With M06, we obtain for tetragonal Be4SeTe3 in P-4m2 (P = 6 GPa) a computed bandgap of 3.3 eV. Calculations on Rh3Ga in P63/mmc with PET-MAD-S 1.6 (machine-learned potential) yield an elastic stiffness constant C44 of 25.07 GPa, a Poisson's ratio from the Hill-averaged bulk and shear moduli of 0.394, a polycrystalline longitudinal sound velocity of 5.043 km s⁻¹, an isotropic aggregate V_S of 2.111 km s⁻¹ and a θ_D from elastic constants of 296.6 K. With HSE06, we obtain for tetragonal WCo in P4/mmm a near-Fermi-level density of states (DOS, window half-width ≈ 0.2 eV) of 0.356 states/eV per atom and an average v_F of 8.650 10⁵ m/s. Calculations on AlN in Fm-3m (+0.5% biaxial strain in the (001) plane) with PBEsol yield a computed minimum direct energy gap of 5.480 eV. Experimentally, AlN (F-43m) has a smallest direct gap of 5.93 eV (film, spectroscopic ellipsometry). Calculations on tetragonal Ti2WCu in P4/mmm with PBEsol yield an elastic stiffness constant C13 of 117.3 GPa, an elastic stiffness constant C33 of 225.8 GPa, an elastic stiffness constant C44 of 66.31 GPa, a direction-averaged Drude plasma frequency of 4.791 eV, a basal-plane Drude plasma energy ħω_p of 4.872 eV and an intraband plasma energy for polarisation parallel to the c axis of 4.625 eV. Calculations on tetragonal BeLi2Cl4 in I-42m with PET-OMAD-S (machine-learned potential) (remark: without LO-TO splitting) yield an ω_max(Γ) of 553 cm^-1. Calculations on orthorhombic SrGaAlTe2S2 in Pnc2 with WC yield a formation energy from the elements of -1.0 eV/atom. With vdW-DF-C09, we obtain for 1T-palladium diselenide (P = 4 GPa) (remark: doubtful: the k-mesh, or the interpolation on it, may be too coarse) a minimum optical phonon frequency ω_min at the Γ point (imaginary modes negative) of 126.4 cm^-1. With PBEsol, we obtain for monoclinic ZnSnSSe in Cm a static relative permittivity of 15. Calculations on rhombohedral TiP (titanium(III) phosphide) in R3m with PBEsol (remark: doubtful) yield a ρ(300 K) of 30 μΩ·cm. With r²SCAN, we obtain for orthorhombic YNaSTe in Cmmm a static relative permittivity of 17. With r²SCAN0, we obtain for orthorhombic MgHg2ZnTe4 in Pmm2 a computed minimum direct energy gap of 2.041 eV.